With GW (G0W0@PBE), we obtain for PbTiO3 (lead titanate) (space group Amm2) (+1.5% biaxial strain in the (001) plane) a calculated direct gap E_g,dir of 4.233 eV. Calculations on NaAuO (space group Cmme) (on the lattice of InAuO) with SCAN yield a calculated direct gap E_g,dir of 2.072 eV. Calculations on a freestanding sheet of InS (indium monosulfide) (on the lattice of InSe) with HSE06@PBE yield a calculated direct gap E_g,dir of 2.515 eV. Calculations on BaSrTi2O6 (space group P4/mmm) with r2SCAN yield a calculated direct gap E_g,dir of 2.337 eV. In the lab, BaSrTi2O6 (alloy, Pm-3m) shows a smallest direct gap of 3.96 eV (film, optical transmittance).